{"compound": "TiNiSi-type LaPtSn", "space_group": "Pnma", "method": "r2SCAN+rVV10", "ΔE_f [eV/atom]": -1.15}
{"compound": "RbMnI3", "space_group": "P63/mmc", "method": "r2SCAN+U", "mean atomic volume [A^3/atom]": 40.4}
{"compound": "MnBi", "space_group": "P4/nmm", "method": "r²SCAN", "mean atomic volume [A^3/atom]": 29.6, "expt.": "MnBi (P63/mmc): volume 24.50 Å³/atom (diffraction)"}
{"compound": "CsAgCl3", "space_group": "I4/mcm", "method": "r2SCAN+rVV10", "total magnetic moment per atom [μB/atom]": 0.00}